DFT results

compound; symmetry; system; theory; remark; result; lab value
beta-Mg2Si; -; +2% biaxial strain in the (001) plane, other dimensions held; WC; doubtful: the gap is so narrow that the bands may be crossed or inverted; computed direct band gap 1.572 eV; unstrained Mg2Si (Fm-3m): smallest direct gap 2.17 eV (roughly, at 77 K, by reflectivity)
MoPt3; Pmmn, orthorhombic; +0.8% biaxial strain in the (100) plane; GGA-PBEsol; -; average volume per atom 15.1 Å^3/atom; -